Simulation summary

When BaBrHS [P6₃mc] is calculated with r2SCAN+D3(BJ)-ATM, the ΔEf is -1.7 eV atom⁻¹.
When As₂H₃K₃Na₃Sb [R3] is calculated with DFT-PBEsol, the ΔEf is -0.3 eV atom⁻¹.
When Li₂SSe₃Tl₂ [C2] is calculated with r2SCAN+D4 (remark: doubtful: it includes the strain energy of another functional's geometry), the ΔEf is -0.7 eV atom⁻¹.
We ran PET-OMat-S (machine-learned potential) on AlNiCu2 [Pmm2] and found that its ΔEf is -0.3 eV atom⁻¹.
We ran DFT-r2SCAN on Zr2SiSb3 [P-4m2] and found that its ΔEf is -0.6 eV atom⁻¹.
When HfZr3Nb2N6 [P-6m2] is calculated with r2SCAN+SOC, the ΔEf is -1.7 eV atom⁻¹.
When Sr2Zn4AlGaGe2 [Amm2] is calculated with PET-OMAD-S (machine-learned potential), the ΔEf is -0.4 eV atom⁻¹.
We ran SevenNet-0 (machine-learned potential) on P₂SrZn₂ [P-3m1] and found that its ΔEf is -0.7 eV atom⁻¹.
When AsBInN [R3m] is calculated with OFR2, the ΔEf is -0.2 eV atom⁻¹.
We ran AM05 on AlInSe₄Sr [P4/nbm] (remark: doubtful: it includes the strain energy of another functional's geometry) and found that its ΔEf is -1.1 eV atom⁻¹.
When Ge7Sb [R3m] is calculated with MACE-MPA-0 (machine-learned potential), the ΔEf is 0.2 eV atom⁻¹.
When Zn3InAlS6 [R3m] is calculated with PET-OMAD-S+D3(BJ) (machine-learned potential), the ΔEf is -0.8 eV atom⁻¹.
When Li₂Pt₃ [P-3m1] is calculated with DFT (LDA), the ΔEf is -0.5 eV atom⁻¹.
We ran DFT-r2SCAN on Sr2YBiO6 [C2/m] and found that its ΔEf is -2.7 eV atom⁻¹.
We ran DFT-HSE06 on BiF₆Fr₂Rb [Fm-3m] and found that its ΔEf is -2.7 eV atom⁻¹.
We ran DFT-r2SCAN on CuLaNiY [Amm2] and found that its ΔEf is -0.3 eV atom⁻¹.
When NbP₂Y [R-3m] is calculated with DFT-HSE06, the ΔEf is -1.3 eV atom⁻¹.
We ran BLYP on AgCd₄Ga₂NaSe₈ [Pm] (remark: doubtful: it includes the strain energy of another functional's geometry) and found that its ΔEf is -0.7 eV atom⁻¹.
When Br₅ClCs₂Ru [I4mm] is calculated with MACE-MPA-0 (machine-learned potential), the ΔEf is -1.2 eV atom⁻¹.
When Cl₃Rb [R-3m] is calculated with DFT (LDA), the ΔEf is -1.2 eV atom⁻¹.
When B₄Mo₃ [Immm] is calculated with DFT-HSE06, the ΔEf is -0.4 eV atom⁻¹.
We ran rev-vdW-DF2 on Ag₂S₂SeSiTeZn [Cm] and found that its ΔEf is -0.4 eV atom⁻¹.
We ran DFT-PBEsol on GaAsO3 [R3m] and found that its ΔEf is -1.5 eV atom⁻¹.
We ran DFT-PBEsol on Al₂As₄Ga₅Sb₃ [R3m] and found that its ΔEf is -0.2 eV atom⁻¹.
We ran DFT (LDA) on ScBiSb2Te6 [R3m] and found that its ΔEf is -0.4 eV atom⁻¹.
When Al3B2As5 [I-4m2] is calculated with optB88-vdW (remark: doubtful: it includes the strain energy of another functional's geometry), the ΔEf is -0.2 eV atom⁻¹.
Experimentally, CsCdCl3 (6-layer polytype, P63/mmc) has a formation enthalpy of -873 kJ/mol (powder, 298.1 K, solution calorimetry). When cubic CsCdCl3 [Pm-3m] is calculated with DFT-HSE06, the ΔEf is -1.6 eV atom⁻¹.
When NbP₂ScV₂ [I4mm] is calculated with OFR2, the ΔEf is -1.0 eV atom⁻¹.
We ran MACE-MPA-0 (machine-learned potential) on Ba₅OSb₂Se [P4/mmm] and found that its ΔEf is -1.6 eV atom⁻¹.
When AlGaInPTe₃ [Cm] is calculated with PBEsol+D3(BJ) (remark: doubtful: it includes the strain energy of another functional's geometry), the ΔEf is -0.2 eV atom⁻¹.
When Al₄AsIn₂N₅ [Cm] is calculated with DFT-r2SCAN, the ΔEf is -0.8 eV atom⁻¹.
When Ga₂Zn [C2/m] is calculated with DFT (LDA) (remark: doubtful: it includes the strain energy of another functional's geometry), the ΔEf is 0.1 eV atom⁻¹.